| crystal | space group | system | experiment | functional | remark | result |
|---|---|---|---|---|---|---|
| Ni3Fe | I4/mmm | - | - | r2SCAN meta-GGA | doubtful: it includes the strain energy of another functional's geometry | enthalpy of formation -0.09 eV atom⁻¹ |
| MgO2 | R-3m | +3.6% shear strain between [1-100] and [0001] | MgO2 (Pa-3): optical gap 4.41 eV (nanostructure, UV-Vis absorption) | HSE06@PBE | - | calculated bandgap energy 4.55 eV |
| CaCd₄La | F4̄3m, #216 | - | - | DFT (PBEsol) | - | cell volume per atom 24.6 Å³/atom |
| α-cristobalite germanium dioxide | P4₁2₁2, #92 | - | GeO2 (amorphous): longitudinal speed of sound 3.61 km/s (290 K); GeO2 (amorphous, vitreous): Poisson's ratio 0.197 (298 K); GeO2 (rutile, P42/mnm): transverse speed of sound 4.9 km/s (298 K), Debye temperature 773.3 K (293 K, from elastic constants, Hill average of single-crystal elastic constants, ultrasonic pulse) | DFT (PBE) | - | elastic stiffness constant C33 36.10 GPa; elastic stiffness constant C44 42.01 GPa; isotropic Poisson ratio (VRH) 0.025; aggregate compressional wave velocity VP 3.646 km/s; aggregate shear-wave velocity VS 2.545 km/s; Debye temperature ΘD from the average sound velocity 327.9 K |
| Sr2ZrVO6 | P4/mmm | - | - | HSE06 hybrid DFT | - | largest on-site spin moment 0.849 μB |
| HfWO₅ | I4mm, #107 | - | - | r2SCAN meta-GGA | - | calculated lowest direct bandgap 1.862 eV |
| SnGeSTe | R3m, #160 | -2.4% equibiaxial strain in (0001) | - | rev-vdW-DF2 | - | cell volume per atom 27.0 Å³/atom |
| silica | C222₁, #20 | -1.5% equibiaxial strain in (100) | unstrained SiO2 (P42/mnm): optical gap 8.75 eV (single crystal, 290 K, optical absorption threshold) | GLLB-SC | - | calculated lowest direct bandgap 10.09 eV |
| YFe₄Al₈ | I4/mmm, #139 | -1.6% equibiaxial strain in (001) | - | DFT (PBEsol) | - | (001) out-of-plane strain 0.673 % |
| Ba₂LiScO₄ | P4/mmm, #123 | - | - | DFT (PBEsol) | - | crystallographic density Dx 4.801 g/cm^3; average nearest-neighbor distance 2.121 Å; unit-cell parameter a 4.109 Å; unit cell dimension c 8.002 Å; mean distance between the scandium site and the 6 closest atoms 2.113 Å |
| tetragonal WO3 | P4/ncc | - | a = 5.288, c = 7.863 Å (diffraction); WO3 (monoclinic, P21/c): density 7.2 g/cm³ | DFT (PBEsol) | - | unit-cell parameter a 5.272 Å; unit cell dimension c 7.833 Å; crystallographic density Dx 7.073 g/cm^3; average nearest-neighbor distance 1.837 Å; minimum pair distance r_min around W sites 1.772 Å |
| Y₂ScBN₄ | P2/m, #10 | - | - | DFT (PBEsol) | - | mean distance between the boron site and the 6 closest atoms 2.226 Å |
| PdNi₃ | Cmmm, #65 | uniaxially strained by -0.5% along [001] | - | DFT (PBE) | - | longest Ni–neighbour distance in the first coordination sphere 2.607 Å; average Poisson strain 0.158 % |
| LiInPCl | R3m, #160 | - | - | DFT-LDA | doubtful: it includes the strain energy of another functional's geometry | enthalpy of formation -0.85 eV atom⁻¹ |
| LaZn₃Si₂ | P6/mmm, #191 | - | - | PET-OMAD-S (machine-learned potential) | - | bulk modulus 79 GPa |
| Cd₃GeS₄ | R3m, #160 | - | - | r2SCAN meta-GGA | - | density of states within about 0.2 eV of the Fermi energy 0.068 states/eV per atom |
| La₂ScRuO₆ | Fm3̄m, #225 | - | - | rSCAN | doubtful: it includes the strain energy of another functional's geometry | enthalpy of formation -3.03 eV atom⁻¹ |
| Cd₂SeSO₈ | Amm2, #38 | - | - | DFT (PBE) | - | longest Se–neighbour distance in the first coordination sphere 1.696 Å |
| 33R-silicon carbide | - | uniaxially strained by -3% along [112̄0] | unstrained SiC (3C, F-43m): smallest direct gap 5.8 eV (X5v-X1c critical point transition, assigned with band calculation, reflectivity) | DFT (PBEsol) | - | calculated lowest direct bandgap 2.828 eV |
| Al₃As₂Sb | P3m1, #156 | - | - | DFT (PBEsol) | - | enthalpy of formation -0.29 eV atom⁻¹ |
| SnMgO₂ | P2₁/m, #11 | - | - | DFT (PBEsol) | - | conduction-band effective mass 0.65 m_e |
| Ti₃GeO₈ | P3m1, #156 | +1% equibiaxial strain in (112̄0) | - | DFT (PBEsol) | - | (112̄0) out-of-plane strain -1.353 % |
| CoFe | Pm3̄m, #221 | - | saturation moment per atom 2.5 μB (0 K) | AM05 | - | magnetic moment per atom 2.20 μB per atom |
| VSnS₄ | P3̄m1, #164 | uniaxially strained by -1% along [11̄00] | - | DFT-LDA | doubtful | density of states within about 0.2 eV of the Fermi energy 0.308 states/eV per atom; spin polarization ratio near the Fermi energy 73.26 % |
| TiCo | Pm-3m | +0.75% biaxial strain in the (001) plane | - | r2SCAN meta-GGA | doubtful | magnetic moment per atom 0.43 μB per atom |
| gallium arsenide | - | uniaxially strained by -4.5% along [111] | - | PBE+D3(BJ) | - | softest optical mode frequency at q = 0 (negative if unstable) 271.9 cm-1 |
| Fe2PtPd9 | P4/mmm | - | - | r2SCAN meta-GGA | - | density of states within about 0.4 eV of the Fermi energy 0.845 states/eV per atom; spin polarization ratio near the Fermi energy -40.15 %; largest on-site spin moment 3.532 μB |
| Sc₅AlN₆ | C2/m, #12 | - | - | PET-OMAD-S+D3(BJ) (machine-learned potential) | without LO-TO splitting | highest phonon wavenumber at q = 0 (without LO–TO splitting) 716 cm-1 |
| TiWTaC3 | C2/m | - | - | PET-OMat-S (machine-learned potential) | - | cell volume per atom 10.6 Å³/atom |
| InAlAsSb | P3m1, #156 | -0.75% equibiaxial strain in (101̄0) | - | DFT-LDA | - | cell volume per atom 27.6 Å³/atom |
| Cd₂GeSiO₆ | R3, #146 | - | - | SevenNet-0 (machine-learned potential) | - | bulk modulus 152 GPa |
| Li2FeCoO4 | R-3m | - | - | HSE06 hybrid DFT | doubtful: the cells may be in different spin or electronic states, so their differences needn't come from the stated change | magnetic moment per atom 0.12 μB per atom |